DFT results

[DFT (PBEsol)] Si5C2Ge3 in I-4m2: volume = 16 Å³ per atom
[MACE-MPA-0 (machine-learned potential)] Pb2TiHfO6 in Amm2: formation energy = -2.6 eV per atom
[HSE06@PBE] elpasolite Cs2LiYCl6 in Fm-3m: calculated smallest direct gap = 6.558 eV [measured: band gap = 7.5 eV (estimate from optical spectroscopy)]
[PET-OMAD-S+D3(BJ) (machine-learned potential)] rocksalt GaN: volume = 9 Å³ per atom [measured: GaN (P63mc): volume = 11.52 Å³/atom (diffraction)]